Simulation summary

We ran rev-vdW-DF2 on Sn2Ge2Se2STe [#6] and found that its calculated band gap is 0.46 eV. When the (101) surface plane of CuAl2-type Zr2Ni (8.2 Å thin film) is calculated with PW91, the calculated band gap is 0.00 eV. In experiments on bulk Zr2Ni (I4/mcm), the band gap is 0 eV (a metal, no gap). When Al6P2As3Sb [#8] is calculated with SCAN, the calculated band gap is 1.10 eV. When the (0001) surface of hexagonal Na3Bi [P63/mmc] (8.4 Å film) is calculated with HSE, the calculated band gap is 0.00 eV. In the lab, Na3Bi (monolayer (single triple layer), (001) oriented, P63/mmc) shows a band gap of 0.44 eV (monolayer, film, 5 K, scanning tunnelling spectroscopy). We ran WC on the (0001) surface plane of rhombohedral Sb [#166] (11.0 Å thin film) and found that its calculated band gap is 0.00 eV. Experiment gives bulk Sb (amorphous) a band gap of 0.1 eV. We ran HSE on the (001) surface plane of rutile-type CaBr2 (6.6 Å thin film) and found that its calculated band gap is 5.04 eV. When the (11-20) surface of Al2AsSb [R3m] (4.2 Å film) is calculated with HSE06@PBE, the calculated band gap is 2.34 eV. When a thin film exposing the (110) face of mercury telluride (HgTe) (approximately 7 Å thick, with Se on the outermost Te sites) is calculated with HSE06@PBE, the calculated band gap is 0.98 eV. We ran AM05 on barium copper nickel arsenide (BaCuNiAs2) [#119] and found that its calculated band gap is 0.00 eV. We ran PBE0 on cadmium mercury telluride (CdHgTe2) [#115] and found that its calculated band gap is 1.22 eV. When the (111) surface plane of L12 FeNi3 [#221] (8.1 Å thin film) is calculated with r²SCAN, the calculated band gap is 0.00 eV. When a sheet of α-SnO [P4/nmm] (4 layers) is calculated with PBEsol+D3(BJ), the calculated band gap is 0.19 eV. In experiments on SnO (P4/nmm), the optical gap is 4.2 eV (nanostructure, 1 layer, electron energy-loss onset). When hafnium zirconium selenide (HfZrSe4) [#12] is calculated with HSE (remark: doubtful: the step to a band edge, which was taken from another method's bands, may not hold here), the calculated band gap is 0.75 eV. We ran GGA-PBE on the (010) surface plane of tungsten molybdenum silicide (W2MoSi6) [#71] (7.9 Å thin film) and found that its calculated band gap is 0.00 eV. When HfZr3Si4S4 [#107] is calculated with r²SCAN, the calculated band gap is 0.00 eV. We ran HSE06@PBE on GeSiO4 [P21/c] and found that its calculated band gap is 5.04 eV. When the (110) surface plane of NaCl-type CaSe (10.5 Å thin film) is calculated with HSE, the calculated band gap is 2.60 eV. In experiments on bulk CaSe (Fm-3m), the band gap is 3.85 eV. When Cs2AgInCl6 double perovskite [#225] is calculated with HSE06@PBE, the calculated band gap is 2.24 eV. When a sheet of Janus SnSSe [P3m1] (1 layer) is calculated with r2SCAN+D3(BJ), the calculated band gap is 1.23 eV. Experiment gives SnSSe (alloy, P-3m1) a band gap of 1.59 eV (nanostructure, diffuse reflectance). We ran HSE06@PBE on aluminum gallium antimonide (Al3GaSb4) [#215] and found that its calculated band gap is 1.08 eV. When the (110) surface of CdO [F-43m] (10.9 Å film) is calculated with GGA-PBE, the calculated band gap is 0.49 eV. When bulk CdO (Fm-3m) is measured, the optical gap is 2.5 eV. When the (11-20) surface plane of wurtzite BP (6.3 Å thin film) is calculated with HSEsol, the calculated band gap is 2.11 eV. In the lab, bulk BP (F-43m) shows a band gap of 2.2 eV (powder, optical spectroscopy). We ran HSEsol on the (10-10) surface plane of Zn2SSe [#186] (3.4 Å thin film) and found that its calculated band gap is 3.30 eV. We ran B3LYP on B4 MgS and found that its calculated band gap is 5.02 eV.